Q: What does r²SCAN give for CoNi2Sb3Sc3 (No. 156)?
A: The average volume per atom is 18.7 A^3/atom.

Task: estimate the r²SCAN result for AsIr3S4 (No. 5) (NM calculation).
Answer: average volume per atom 16.2 A^3/atom

Task: estimate the r²SCAN result for AcBaHfO6Sc (No. 1).
Answer: average volume per atom 14.2 A^3/atom

Q: What does r2SCAN+rVV10 give for AgHgIO (No. 14)?
A: The average volume per atom is 23.3 A^3/atom.

Q: What does r2SCAN+rVV10 give for GeS3Th (No. 62)?
A: The average volume per atom is 26.4 A^3/atom.

In the lab, Be2CaN2 (I4/mcm) shows a volume of 10.64 Å³/atom (diffraction).
Task: estimate the r²SCAN result for Be2CaN2 (No. 140).
Answer: average volume per atom 10.5 A^3/atom

Q: What does r2SCAN+rVV10 give for F6MgTh (No. 148) (NM calculation)?
A: The average volume per atom is 14.6 A^3/atom.

Q: What does r²SCAN give for Al3Co3CuFe (No. 166)?
A: The average volume per atom is 11.8 A^3/atom.

Task: estimate the r2SCAN+U result for CeF6NaRb2 (No. 225).
Answer: average volume per atom 18.5 A^3/atom

Measurements on LaErO3 (Pnma) find a volume of 15.00 Å³/atom (diffraction).
Task: estimate the GGA-PBE result for LaErO3 (Pnma).
Answer: average volume per atom 15.2 A^3/atom

Q: What does r2SCAN+rVV10 give for UNbO4(OH)2 (P21)?
A: The average volume per atom is 12.0 A^3/atom.

Task: estimate the r²SCAN result for RbNpO3 (Pm-3m).
Answer: average volume per atom 16.0 A^3/atom